Calculations on SrLa₂O₅ [P6₃/mmc] with DFT (r2SCAN) yield an energy of formation of -3.0 eV per atom.
With DFT (r2SCAN), we obtain for CsPd3TlPb4 [P3m1] a density of 9.06 g/cm³, an energy above competing phases of 52 meV/atom, a cohesive energy of 3.17 eV/atom and a states at Fermi level of 0.52 per eV per atom.
Calculations on PtHgSe₂ [C2/m] with hybrid DFT (HSE06) yield a theoretical least direct gap of 1.80 eV.
Calculations on CrNaAs [P4/nmm] with DFT-PBE yield a density of 4.35 g/cm³, an energy above competing phases of 14 meV/atom, a cohesive energy of 2.99 eV/atom and a states at Fermi level of 0.62 per eV per atom.
With r²SCAN+rVV10, we obtain for Ti₆K₂O₁₂Se [C2/m] a bulk modulus of 54 GPa.
With DFT (r2SCAN), we obtain for Cu₂La₂O₅ [P2/c] a largest altermagnetic splitting of 0.30 eV, a mean altermagnetic splitting of 0.104 eV and a lead of the best altermagnetic order over the best other of -13.6 meV per magnetic atom.
Calculations on CdLiCsTe₂ [I4̄m2] with hybrid DFT (HSE06) yield a theoretical least direct gap of 2.36 eV.
Calculations on WNiLiCl₆ [P222₁] with r²SCAN+U+rVV10 yield a largest atomic moment of 1.79 μB, a magnetisation of 0.00 T and a lead of parallel spins over the best other order of -172 meV per magnetic atom.
With a study of an altermagnet's splitting in HSE06 (with r²SCAN's k-mesh correction), we obtain for ReLi₂O₃ [R3̄c] a mean altermagnetic splitting in HSE06 of 0.050 eV.
With PBEsol+U+V (U and V by linear response), we obtain for FeNaOSe [Pna2₁] (element: Fe) a largest moment of an atom by PBEsol+U+V of 3.44 μB.
With DFT (LDA), we obtain for BaZnAl [Pnma] an energy of formation of -0.2 eV per atom.
Calculations on CrO2·H2O [P1] with hybrid DFT (HSE06) yield a theoretical band gap of 2.3 eV.
With r²SCAN+rVV10, we obtain for 1T-ZrSe₂ [P3̄m1] a net moment of 0.0 μB per atom.
With r²SCANh, we obtain for TiSi₂O₆ [P4₃2₁2] a theoretical least direct gap of 5.87 eV and a density of 2.51 g/cm³.
Calculations on KVCl3 [P63/mmc] with r²SCAN+U+rVV10 yield a volume of 24 Å³ per atom.
With hybrid DFT (HSE06), we obtain for monoclinic NaSbS₂ a theoretical least direct gap of 1.44 eV. In the lab, NaSbS2 (alloy, Fm-3m) shows a smallest direct gap of 2.0 eV (film, optical absorption).